{"formula": "Heusler Co2VAl", "case": "(331)-oriented surface", "xc": "r²SCAN", "electron work function [eV]": 4.23}
{"formula": "TmSc2Bi", "sg": "P4/mmm", "xc": "r2SCAN, with independent particles", "Im(ñ) of the film at 365 nm": 2.35, "365 nm refractive index (RI) of the film": 2.86}
{"formula": "mu-phase Ta7Fe6", "xc": "r²SCAN", "mean interband contribution to Im ε between 800 and 2500 nm": 60.6, "mean absorption cross section per unit volume of a small sphere in water at wavelengths from 700 to 1350 nm [μm² per μm³]": 3.6, "mean absorption cross section per unit volume of a small sphere in water at wavelengths from 400 to 700 nm [μm² per μm³]": 11.7}
{"formula": "SrHfS3", "sg": "Pnma", "xc": "HSE06+D3", "formation energy per atom [eV atom⁻¹]": -2.12}
{"formula": "PdTeSe", "sg": "P3m1", "xc": "rev-vdW-DF2", "net spin moment [μB per atom]": 0.00}
{"formula": "MgZn7O8", "sg": "Cm", "xc": "r2SCAN, of the electrons alone, at long wavelengths", "n_max − n_min": 0.015, "index of refraction": 2.014}
{"formula": "CuAu-type LiBi", "case": "(201)-oriented surface", "xc": "r2SCAN+rVV10", "surface formation energy [J m⁻²]": 0.52}
{"formula": "GaAl4Sb5", "sg": "Imm2", "xc": "Boltzmann equation in r2SCAN+rVV10", "Wigner coherence term as a fraction of the total lattice thermal conductivity at room temperature (r2SCAN, Boltzmann transport) [%]": 0.46, "ratio of maximum to minimum directional lattice thermal conductivity at room temperature from the Boltzmann transport equation with the r2SCAN functional": 1.28, "worst-direction phonon thermal conductivity k_ph at room temperature (Boltzmann transport, r2SCAN) [W/m·K]": 32.62, "mean relative phonon linewidth at room temperature (BTE, r2SCAN) [%]": 0.32, "orientation-averaged phonon thermal conductivity at room temperature from r²SCAN Boltzmann transport calculations [W/m·K]": 37.02}
{"formula": "Sb2TeSe2", "sg": "R3m", "xc": "r2SCAN+rVV10", "volume per atom [Å³/atom]": 29.1, "expt.": "volume = 28.79 Å³/atom (diffraction)"}
{"formula": "magnetoplumbite-type CaAl12O19", "xc": "DD-r2SCANH", "calculated VBM–CBM gap [eV]": 8.36}
{"formula": "Fe7Co2", "sg": "P-3m1", "xc": "r2SCAN, from the optical spectrum", "Drude plasma energy ħω_p [eV]": 6.04}
{"formula": "chalcopyrite CuGaS2", "case": "temperature: 300", "xc": "Boltzmann equation in the hybrid HSE06", "HSE06-BTE ⟨κ_l⟩ at room temperature [W/m·K]": 9.41, "phonon thermal conductivity κ_ph in the direction where it is lowest, from the Boltzmann equation with HSE06 at room temperature [W/m·K]": 9.05, "κ_L anisotropy (max/min) at room temperature from the HSE06 phonon BTE": 1.12, "mean ratio of phonon linewidth to phonon frequency at room temperature from the Boltzmann equation with HSE06 force constants [%]": 3.25, "expt.": "thermal conductivity = 9.3 W/(m K) (295 K)"}
{"formula": "Zr9Pt11", "sg": "I4/m", "xc": "r2SCAN, from the optical spectrum", "Drude plasma energy ħω_p [eV]": 2.48}
{"formula": "MnFeGa", "sg": "P4/nmm", "xc": "r²SCAN", "shear modulus [GPa]": 65, "Young's modulus [GPa]": 166}
{"formula": "InMoO4", "sg": "Cmmm", "xc": "Boltzmann equation in r2SCAN+U", "relative coherence contribution to the lattice thermal conductivity at room temperature (r2SCAN+U) [%]": 2.35, "mean fractional phonon linewidth ⟨Γ/ω⟩ at room temperature from r²SCAN+U [%]": 2.3}
{"formula": "Ga3Te", "sg": "R-3m", "case": "(10-11)-oriented surface", "xc": "r2SCAN+rVV10", "electron work function [eV]": 4.39}